Calculated properties

columbite CoNb2O6 was studied in PBE0, where its net spin moment equals 0.33 Bohr magnetons per atom. Within GGA-PBE, V5Ge3 (#140) is found to have a net spin moment of 0.00 Bohr magnetons per atom. Within B3LYP, LuCoC2 (#38) is found to have a net spin moment of 0.00 Bohr magnetons per atom. Within vdW-DF2, NiSO4·H2O (C2/c) (remark: in its own antiferromagnetic order) is found to have a net spin moment of 0.00 Bohr magnetons per atom. Cr3Ir (#223) was studied in r2SCAN+D3 (remark: in its own antiferromagnetic order), where its net spin moment equals 0.00 Bohr magnetons per atom. perovskite EuTiO3 (#221) was studied in B3LYP (remark: in its own antiferromagnetic order), where its net spin moment equals 0.00 Bohr magnetons per atom. Experimentally, EuTiO3 (perovskite, slightly tetragonal at low temperature, I4/mcm) has a saturation moment per atom of 1.346 μB (powder, SQUID magnetometry). Within revPBE+D3, Yb2Ni12P7 (#174) is found to have a net spin moment of 0.00 Bohr magnetons per atom. VCo3 (#194) was studied in r2SCANh, where its net spin moment equals 0.56 Bohr magnetons per atom.